Simulation summary

| Formula | Space group | System | Theory | Result | experiment |
|---|---|---|---|---|---|
| WC-type WN | - | - | TPSS | volume 10.4 Å³ per atom | volume = 10.23 Å³/atom (diffraction) |
| Ge$_3$Si$_3$N$_8$ | Pm | -1.5% [010] uniaxial strain | PBEsol | computed band gap 3.34 eV | - |
| perovskite MgKF$_3$ | - | (001) plane strained biaxially by +3%, remaining dimensions unchanged | HSE06@PBE | computed smallest direct gap 9.352 eV | - |
| Sn$_3$SiGe$_5$C$_9$ | P31m | biaxially strained by -2% in the (0001) plane | PBEsol | strain normal to the (0001) plane 0.633 % | - |
| GaLuGe | P$\bar{6}$m2 | - | WC | computed band gap 0.00 eV | - |
| WNbCN | Pmm2 | biaxially strained by -4.5% in the (010) plane | PET-OMat-S (machine-learned potential) | volume 10.3 Å³ per atom | - |
| TiZrHf$_2$O$_8$ | P$\bar{4}$2m | - | PBE | computed smallest direct gap 3.465 eV | - |
| HgPbSe$_2$ | P$\bar{6}$m2 | - | r²SCAN+rVV10 | density 6.632 g/cm³; mean distance to the nearest neighbour 2.696 Å; lattice constant a 4.286 Å; mean distance from the Hg site to its 3 nearest neighbours 2.554 Å | - |